DFT-PBEsol run on wurtzite ZnO in P63mc, +4.5% shear strain between [0001] and [11-20] finished: frequency of the lowest Γ-point optical mode (negative values denote imaginary frequencies) = 91.51 cm⁻¹, direction-averaged lattice contribution to the thermal conductivity at 300 K = 45.59 W/(m K), lattice thermal conductivity κ_⊥ (normal to c) at 300 K = 43.73 W/(m K), lattice thermal conductivity κ_L along c at 300 K = 49.30 W/(m K), average κ_L at 300 K (isotopically pure) = 50.59 W/(m K) [experiment: unstrained ZnO (P63mc): thermal conductivity = 54 W/(m K) (single crystal, along c, 300 K); unstrained ZnO (wurtzite, P63mc): thermal conductivity = 0.54 W/(cm K) (approximate value), thermal conductivity = 60 W/(m K) (in the basal plane)]
rigid-ion Morse (force field) run on MgAl2O4 spinel in Fd-3m, #227, uniaxially strained by -3% along [111] finished: volume per atom = 9 Å³ per atom [experiment: unstrained MgAl2O4 (Fd-3m): volume = 9.45 Å³/atom (diffraction)]
DFT-HSE06 run on monoclinic Ba2PbSnSe3S in Pm, #6, [001] axis strained by +2%, remaining dimensions unchanged finished: theoretical band gap = 1.8 eV
mBEEF run on triclinic SiGeS2Se2 in P1, #1 finished: alloy formation enthalpy from the Cc parent compounds GeSSe and SiSSe = -5.343 meV/atom
OFR2 run on rhombohedral Ge9C in R3m, #160, uniaxially strained by +1.6% along [0001] finished: density of electronic states g(E) within roughly 0.2 eV on either side of the Fermi level = 0.073 states/eV per atom
HISS+SOC run on trigonal B3GaP4 in P3m1, #156 (remark: doubtful) finished: theoretical band gap = 0.6 eV
rVV10 run on triclinic SnPb2O4 in P1, #1, biaxial ε_∥ = +4.5%, (001) plane finished: frequency of the lowest Γ-point optical mode (negative values denote imaginary frequencies) = 47.99 cm⁻¹
DFT-HSE06 run on rhombohedral In2Ga3NAs4 in R3m, #160 finished: volume per atom = 22 Å³ per atom